DFT (r2SCAN) predicts that cubic strontium hexafluoroplumbate (SrPbF6) (Fm-3m) (in the SrThF6 lattice) has a theoretical band gap of 4.15 eV. DSH gives CdSn2ZnO4 (Pm) a theoretical band gap of 1.62 eV. hybrid DFT (HSE06) predicts that PbWO4 (Cmcm) has a theoretical band gap of 2.24 eV. Experimentally, PbWO4 (I41/a) has a band gap of 4.7 eV (thermoluminescence and photocurrent). r²SCAN+D3(BJ) gives rhombohedral MgY4Zn2Al (R-3m) a theoretical band gap of 0.00 eV. HSE06+D3 gives Se2O (C2) a theoretical band gap of 2.33 eV. HSEsol gives tetragonal Mn2AlGe (I4mm) a theoretical band gap of 0.00 eV. hybrid DFT (HSE06) predicts that tetragonal ZrZn2Ga (P4/mmm) has a theoretical band gap of 0.00 eV. hybrid DFT (HSE06) gives orthorhombic SrLuCuSe2S (Cmc21) a theoretical band gap of 2.07 eV. QSGW gives zincblende magnesium selenide a theoretical band gap of 4.99 eV. In the lab, MgSe (F-43m) shows a band gap of 4.05 eV (zinc blende, 300 K). DFT (LDA) predicts that tetragonal SnPbSeTe (P4/nmm) has a theoretical band gap of 0.00 eV. B3LYP gives GdSeF (P4/nmm) a theoretical band gap of 1.98 eV. hybrid DFT (HSE06) predicts that Li2PbSSe2 (Cmc21) has a theoretical band gap of 1.77 eV. vdW-DF3-opt2 gives Zn4S2SeTe (R3m) (remark: doubtful: the gap is so narrow that the bands may be crossed or inverted) a theoretical band gap of 0.13 eV. WC predicts that tetragonal lead metatantalate (PbTa2O6) (P4/mmm) has a theoretical band gap of 2.12 eV. hybrid DFT (HSE06) gives trigonal PbSWO6 (P3) (in the BaSWO6 lattice) a theoretical band gap of 4.03 eV. DFT (r2SCAN) predicts that monoclinic Sc4Se3STe2 (C2) has a theoretical band gap of 1.01 eV. r²SCAN+SOC gives monoclinic Rb2Cd2SnTe4 (C2/m) a theoretical band gap of 1.11 eV. DFT-PBEsol predicts that Na2SrSnCl6 (R3) has a theoretical band gap of 3.70 eV. hybrid DFT (HSE06) predicts that monoclinic Lu3InC2F4 (Cm) has a theoretical band gap of 2.32 eV. r²SCAN-L gives cubic Ca2HgSi (Fm-3m) (remark: doubtful: so small a gap may close between the k-points) a theoretical band gap of 0.07 eV. DFT (LDA) predicts that SrMg (Pm-3m) has a theoretical band gap of 0.00 eV. rMS-RPBEl gives tetragonal BeCN2 (I-42d) a theoretical band gap of 4.86 eV. DFT-PBEsol predicts that rhombohedral HfTiNi2Ge2 (R3m) has a theoretical band gap of 0.64 eV. optB88-vdW gives monoclinic HfZr2Ir6Pt3 (C2/m) a theoretical band gap of 0.00 eV.